Simulation summary

| formula | symmetry | case | measured | theory | remark | result |
|---|---|---|---|---|---|---|
| As2Te3 | C2/m | - | volume 28.35 Å³/atom (300 K, diffraction) | PBE+D3(BJ) | - | volume 27.4 A^3/atom |
| AgAlSSe(010) surface | Cc | thickness t = 8.3 Å | - | DFT (PBE) | - | IP 5.73 eV |
| tantalum niobium tungsten carbide (TaNbWC3) | I4mm | neutral W_Ta defect, 30-atom host supercell | - | DFT (LDA) | - | D(E) averaged from about 0.4 eV below to about 0.4 eV above E_F 0.383 states/eV per atom |
| Sr6CaLa7 intermetallic | Pm | - | - | DFT (PBEsol) | - | formation energy 0.12 eV per atom |
| tantalum lead selenide (TaPbSe2) | P-6m2 | - | - | PW91 | - | D(E) averaged from about 0.2 eV below to about 0.2 eV above E_F 0.406 states/eV per atom; mean Fermi velocity ⟨v_F⟩ 5.205 10⁵ m/s |
| gold lithium telluride (AuLiTe4) | P2/c | (010) facet, thickness t = 13.1 Å | - | DFT (PBE) | doubtful: it includes the strain energy of another functional's geometry | surface energy per unit area 0.17 J/m² |
| AgF6Si | P-1 | 2D slab, 1 layer thick | - | PBE+D3(BJ) | - | ⟨d_NN⟩ 1.763 Å; out-of-plane distance between the outermost atoms 2.491 Å; lattice parameter along the a axis 4.690 Å; lattice parameter b 5.164 Å |
| tin nitride (Sn3N4) | I4_1/amd | Ga_Sn defect (4-fold site), on 1 of 12 sublattice sites | - | DFT (LDA) | - | cell spin magnetic moment 0.997 μ_B; max. atomic spin moment m_s 0.085 μ_B |
| Mo4Te3SSe4 | - | sheet | - | DFT (r2SCAN) | doubtful | IP 5.16 eV |
| ordered SnSe0.25S0.75 | Pm | 2D slab, 1 layer thick | SnSe0.25S0.75 (alloy, orthorhombic, Pnma): smallest direct gap 1.2 eV (film, UV-Vis transmission) | HSE06@PBE | - | calculated bandgap 1.41 eV |
| AsOYZn(100) surface | P4/nmm | thickness t = 7.9 Å | - | DFT (PBE) | - | electron affinity χ 2.70 eV |
| BiCuOSe(100) surface | P4/nmm | thickness t = 7.9 Å | - | DFT (PBE) | - | electron affinity χ 3.77 eV |